the Au-Cu compound Au3Cu in I4/mmm (-1.2% biaxial strain in the (100) plane) was studied in r2SCAN+D4, where its volume equals 15.9 Å³ per atom. In the lab, unstrained Au3Cu (Pm-3m) shows a volume of 15.58 Å³/atom (diffraction).
ZrNbWPd in Immm (-1% uniaxial strain along [010]) was studied in DFT-r2SCAN, where its a-axis length equals 3.427 angstrom, its b equals 4.475 angstrom, its lattice parameter c equals 18.04 angstrom, its density equals 11.39 g/cm3, its average nearest-neighbor distance equals 2.803 angstrom and its shortest center-to-vertex distance in the Pd coordination polyhedron equals 2.792 angstrom.
In4AlAs3Sb2 in Imm2 was studied in HISS, where its computed VBM–CBM gap equals 0.83 eV.
Within DFT-PBEsol, GePb9 in R3m is found to have a frequency of the lowest Γ-point optical mode (negative values denote imaginary frequencies) of 12.46 1/cm.
Hf2TiN2 (hafnium titanium nitride) in R-3m (+3.38% shear strain between [0001] and [1-100]) was studied in PET-OMAD-S (machine-learned potential), where its strain energy Es equals 5.458 meV atom⁻¹ and its shear stress equals 3.530 GPa.
the Ti-Cr-Mn-Fe compound Ti2CrMn2Fe in C2/m was studied in DFT-PBEsol (remark: without LO-TO splitting), where its maximum zone-center phonon frequency (no LO-TO splitting) equals 405 1/cm.
Within DFT-PBEsol, Sc2InAlN4 (scandium indium aluminum nitride) in Cmmm (-3% biaxial strain in the (100) plane) is found to have a computed VBM–CBM gap of 0.63 eV.
Within DFT-PBEsol, Li5AgH4At2 in C222 is found to have an effective mass of electrons of 0.64 m0.